First-principles data

Within r2SCAN, a neutral O interstitial in CaFeP2O7 (space group P-1) (44-atom cell) is found to have a total spin magnetic moment of the cell of 18 Bohr magnetons and a maximum site-projected spin moment of 3.723 Bohr magnetons.

Nb_Zr in a sheet of ordered Zr0.5Ti0.5Te2 (doped with 25% niobium) was studied in PBEsol, where its E_vac − E_F equals 4.8 eV.

Within HSE06@PBE, the (010) surface plane of alpha-stannous sulfide (space group Pnma) (6.0 Å thin film) is found to have a calculated band gap of 1.4 eV. Measurements on bulk SnS (Pnma) find a band gap of 1.08 eV (300 K, optical absorption).

Within PBEsol, β-Sn3N4 (space group P63/m) is found to have an elastic constant C44 of 33.78 GPa.

Within PET-OMat-S (machine-learned potential), Mg substituting for Cd in CdTe (space group P3m1) (1 in 18) is found to have a substitution energy E_sub of -0.8 eV.

Within WC, the (11-20) surface plane of ordered LiTa0.5Nb0.5O3 (space group R-3) (5.2 Å thin film) (remark: doubtful: it includes the strain energy of another functional's geometry) is found to have a surface energy γ of 1.0 J/m².

A 2D form of rhombohedral dibismuth triselenide (space group R-3m) (1 ML) was studied in r²SCAN+D3(BJ), where its calculated band gap equals 1.2 eV. In experiments on Bi2Se3 (tetradymite-type, 6 quintuple layers, R-3m), the optical gap is 0.5 eV (few layers, film, 6 layers, optical absorption).

The (010) surface plane of Ga2GeSiO7 (space group Cm) (8.1 Å thin film) was studied in PBE+D3(BJ), where its electron affinity equals 5.6 eV.

Within PBE, HfZrMo2W2 (space group Imm2) is found to have an electronic DOS in a window of about ±0.4 eV centered on the Fermi energy of 0.539 states/eV per atom and a HfZrW4–HfZrMo4 mixing energy (F-43m endmembers as reference) of 2.845 meV per atom.

Within BLYP, the (11-20) surface plane of CuPt-ordered Ga0.5Al0.5As (8.0 Å thin film) (remark: doubtful: it includes the strain energy of another functional's geometry) is found to have a surface energy γ of 0.5 J/m².

A neutral N vacancy (site 1 of 8) in SiGe5N8 (space group Pm) (28-atom cell, from the pure elements) was studied in PW91 (remark: doubtful: it includes the strain energy of another functional's geometry), where its formation energy E_f equals 2.1 eV.

The (0001) surface plane of corundum-type diindium trioxide (7.4 Å thin film) was studied in PBE, where its electron affinity equals 5.1 eV. In experiments on In2O3 (Ia-3), the electron affinity is 4.5 eV.

The (110) surface plane of Na2PS3 (space group C2/m) (11.1 Å thin film) was studied in LDA, where its ionization potential equals 4.8 eV.

Within MACE-MPA-0 (machine-learned potential), the (111) surface plane of fluorite-type PtSn2 (11.2 Å thin film) is found to have a surface energy γ of 0.5 J/m².

Within PBEsol, a 2D form of CrBr2Cl is found to have an electron affinity of 4.7 eV.

Within HSE06@PBE, ordered Ge1.5Si1.5N4 (space group C2) is found to have a calculated max. energy gap near E_F of 4.083 eV and a calculated electronic gap between occupied and empty levels of 4.083 eV.